Crystal	Space group	System	Theory	Remark	Result	experimental value
ordered Sr0.75Ca0.25O	Cmmm	-	r2SCAN	-	a 7.180 Å; unit cell dimension b 10.14 Å; c lattice constant 3.587 Å; ρ 4.663 g/cm3; avg. NN distance rNN 2.512 Å; average distance from O to its 6 nearest neighbors 2.538 Å	-
hexagonal HgO	-	-	r2SCAN+D3(BJ)	-	a 3.588 Å; c lattice constant 8.761 Å; ρ 11.05 g/cm3	a = 3.577, c = 8.681 Å (diffraction), density 11.14 g/cm³ (trigonal)
Sn2Pb2SeTe3	R3m	-	HSE06	-	a 4.483 Å; c lattice constant 44.32 Å; ρ 7.193 g/cm3; avg. NN distance rNN 3.104 Å; minimum distance from Se to its nearest neighbors 2.977 Å; longest Se bond length in the first coordination shell 3.206 Å	-
ordered GaSe0.5S0.5	P3m1	+1% uniaxial deformation along [1-100]	r2SCAN+D3(BJ)	-	a 3.693 Å; c lattice constant 15.74 Å; ρ 4.500 g/cm3; avg. NN distance rNN 2.393 Å; minimum distance from Ga to its nearest neighbors 2.354 Å; longest Ga bond length in the first coordination shell 2.439 Å	-
Zr2SSe2Te	P3m1	-	r2SCAN+rVV10	-	a 3.803 Å; c lattice constant 12.55 Å; ρ 5.281 g/cm3; avg. NN distance rNN 2.684 Å	-
AlAu	P4/nmm	-	r2SCAN	-	a 3.568 Å; c lattice constant 5.266 Å; ρ 11.09 g/cm3; avg. NN distance rNN 2.568 Å	AlAu (distorted MnP (B31) type, P21/m): density 11 g/cm³ (X-ray density, Guinier X-ray diffraction)
Pd3Au	R-3m	-	r2SCAN	-	a 5.596 Å; c lattice constant 6.877 Å; ρ 13.79 g/cm3; avg. NN distance rNN 2.798 Å; average distance from Au to its 12 nearest neighbors 2.801 Å	-
SO2	C2/c	-	rVV10	doubtful	a 7.813 Å	-
ordered Mg0.75Zn0.25O	P-43m	-	r2SCAN	-	a 4.555 Å; ρ 3.554 g/cm3; avg. NN distance rNN 1.969 Å	-
alpha-GeSe	Pnma	-0.5% biaxial strain in the (001) plane	r2SCAN+rVV10	-	a 10.91 Å; unit cell dimension b 3.781 Å; c lattice constant 4.568 Å; ρ 5.342 g/cm3; avg. NN distance rNN 2.556 Å; minimum distance from Se to its nearest neighbors 2.556 Å	GeSe (orthorhombic black-phosphorus-like, Pnma): a = 10.82, c = 4.403 Å (Pnma setting, X-ray diffraction, on the paper's own axes); unstrained GeSe (Pnma): density 5.6 g/cm³
Al2InSc2N5	C2/m	biaxial ε∥ = -1%, (001) plane	r2SCAN	-	a 10.05 Å; unit cell dimension b 3.076 Å; c lattice constant 7.629 Å; ρ 5.293 g/cm3; avg. NN distance rNN 2.103 Å; minimum distance from N to its nearest neighbors 2.049 Å	-
MoNb4	I4/m	-	r2SCAN	-	a 7.346 Å; c lattice constant 3.240 Å; ρ 8.883 g/cm3; avg. NN distance rNN 2.786 Å; minimum distance from Nb to its nearest neighbors 2.786 Å; longest Nb bond length in the first coordination shell 3.345 Å	-